| Compound | Symmetry | Case | Method | Remark | Calculated electronic band gap [eV] | experiment |
|---|---|---|---|---|---|---|
| cobalt(II) sulfide | P63/mmc, #194 | constrained to the TaS lattice | PBEsol+SOC | - | 0.00 | - |
| Ga2AlBAs4 | P3m1, #156 | constrained to the Ga2AlBP4 lattice | r²SCAN | - | 0.45 | - |
| Cs2AgRhCl6 | P-3m1, #164 | +2% biaxial strain parallel to (10-10) | AM05 | - | 1.37 | - |
| Sc3CoIn2 | P4/mmm | -2.4% biaxial strain in the (110) plane | r²SCAN | - | 0.00 | - |
| rock salt sodium chloride | Fm-3m, #225 | - | HSE | - | 6.51 | band gap 8.5 eV (NaCl structure, approximate value) |
| V4C2SSe | P-6m2 | - | DFT-LDA | - | 0.00 | - |
| tungsten ditelluride | P-6m2, #187 | - | HSE | - | 1.31 | WTe2 (1T' monolayer, Pmn21): band gap 0.06 eV (monolayer, film, ARPES) |
| Sc5Al3N8 | R-3m | - | r²SCAN0 | - | 2.51 | - |
| CdMgZnTe3 | Cm, #8 | - | TASK | - | 2.88 | - |
| PtRhCu2 | Cmmm, #65 | - | OFR2 | - | 0.00 | - |
| Na2PdH6 | Fm-3m, #225 | +2% [001] uniaxial strain | HSE | - | 3.78 | - |
| NbRhGe | F-43m, #216 | - | revM06 | - | 2.91 | - |
| Mo2N | Pmmn | - | HSE | - | 0.00 | Mo2N (phase not stated): band gap 0 eV (a metal, no gap) |
| CuHg2GaSe4 | I-4, #82 | - | HSE | - | 0.44 | - |
| Mg5Se2Te3 | I-4m2, #119 | - | HSEsol | - | 2.92 | - |
| VSnS2Se2 | P-3m1, #164 | +1% biaxial strain parallel to (0001) | HSE06+D3(BJ) | doubtful | 0.45 | - |